Task: estimate the PBE+U result for tetragonal Al₄FeMnO₈ (I4̄m2, #119).
Answer: enthalpy of formation -2.98 eV atom⁻¹

Task: estimate the PET-OMAD-S (machine-learned potential) result for monoclinic AlGa₅N₆ (Cm, #8).
Answer: enthalpy of formation -0.76 eV atom⁻¹

Q: What does vdW-DF-C09 give for tetragonal TaBiPb₂O₆ (P4/mmm, #123) (remark: doubtful: it includes the strain energy of another functional's geometry)?
A: The enthalpy of formation is -1.66 eV atom⁻¹.

Task: estimate the revPBE result for HfSiO4 (Cmmm).
Answer: enthalpy of formation -2.64 eV atom⁻¹
As measured, HfSiO4 (I41/amd) has a formation enthalpy of -2050 kJ/mol, or -3.542 eV/atom (powder, 298 K, drop solution calorimetry).

Task: estimate the SevenNet-l3i5 (machine-learned potential) result for rhombohedral AlAuAg (R3m, #160).
Answer: enthalpy of formation -0.16 eV atom⁻¹

Task: estimate the SevenNet-l3i5 (machine-learned potential) result for monoclinic SnHfO₄ (P2₁/m, #11) (P21/m ordering, 40% unlike pairs).
Answer: enthalpy of formation -2.51 eV atom⁻¹

Task: estimate the PET-OMat-S (machine-learned potential) result for SiGe (P21).
Answer: enthalpy of formation 0.02 eV atom⁻¹

Task: estimate the PET-OMat-S (machine-learned potential) result for trigonal LiSb₂GaSe₅ (P3m1, #156) (remark: doubtful: it includes the strain energy of another functional's geometry).
Answer: enthalpy of formation -0.43 eV atom⁻¹

Q: What does LDA give for monoclinic Ga₅InSe₆ (Cm, #8) (remark: doubtful: it includes the strain energy of another functional's geometry)?
A: The enthalpy of formation is -0.53 eV atom⁻¹.

Task: estimate the PBE result for rhombohedral WMnF₆ (R3̄, #148).
Answer: enthalpy of formation -2.36 eV atom⁻¹

Q: What does PBE give for tetragonal Hf₃Ge₂ (P4/mbm, #127)?
A: The enthalpy of formation is -0.69 eV atom⁻¹.

Task: estimate the PET-OMat-S (machine-learned potential) result for hexagonal Mo₂TaN₃ (P6̄m2, #187).
Answer: enthalpy of formation -0.64 eV atom⁻¹

Task: estimate the PET-OMat-S (machine-learned potential) result for cubic YMgNa₃Se₄ (P4̄3m, #215).
Answer: enthalpy of formation -1.13 eV atom⁻¹

Task: estimate the PBE result for Sc5AlN6 (C2/m).
Answer: enthalpy of formation -1.73 eV atom⁻¹

Q: What does PW91 give for SnSiO4 (P21) (remark: doubtful: it includes the strain energy of another functional's geometry)?
A: The enthalpy of formation is -2.03 eV atom⁻¹.

Task: estimate the PBE+U result for monoclinic CoHg₄O₅ (C2/m, #12).
Answer: enthalpy of formation -0.66 eV atom⁻¹

Task: estimate the LDA result for trigonal ZnHg₃Cd₂Te₆ (P3m1, #156) (P3m1 ordering, 30% unlike pairs) (remark: doubtful: it includes the strain energy of another functional's geometry).
Answer: enthalpy of formation -0.17 eV atom⁻¹

Task: estimate the MACE-MPA-0 (machine-learned potential) result for trigonal VZrTi₂Se₈ (P3̄m1, #164) (remark: doubtful: it includes the strain energy of another functional's geometry).
Answer: enthalpy of formation -1.03 eV atom⁻¹

Task: estimate the PBEsol result for orthorhombic CuTlO (Cmme, #67).
Answer: enthalpy of formation -0.40 eV atom⁻¹

Task: estimate the PBEsol result for antiperovskite SnSr₃O.
Answer: enthalpy of formation -1.58 eV atom⁻¹

Task: estimate the RPBE result for PdCoSi2 (Pmc21) (remark: doubtful: it includes the strain energy of another functional's geometry).
Answer: enthalpy of formation -0.48 eV atom⁻¹

Task: estimate the SevenNet-0 (machine-learned potential) result for tetragonal ZrHfCa₂O₆ (P4/mmm, #123).
Answer: enthalpy of formation -3.19 eV atom⁻¹

Q: What does PBE give for CaMg2Fe2Ga (P21/m)?
A: The enthalpy of formation is 0.08 eV atom⁻¹.

Task: estimate the r2SCAN result for wurtzite ZnS (starting prototype: wurtzite).
Answer: enthalpy of formation -1.00 eV atom⁻¹
As measured, ZnS (zinc blende, F-43m) has a formation enthalpy of -49.2 kcal/mol (298 K).